At the MACE-MPA-0+D3(BJ) (machine-learned potential) level, AgAlPt3O8 (R3m) (+1% biaxial strain in the (0001) plane) shows a volume of 12 Å3/atom.
According to LAK, BaSrHfSnO6 (F-43m, No. 216) has a volume of 14 Å3/atom.
At the PBE level, KCrF3 (C2/m, No. 12) ((001) biaxial strain, ε = -0.8%) shows a volume of 15 Å3/atom. In experiments on unstrained KCrF3 (C2/m), the volume is 14.55 Å³/atom (diffraction).
At the r2SCAN level, Sc3Al2InN6 (P1, No. 1) (P1 atomic arrangement) shows a volume of 11 Å3/atom.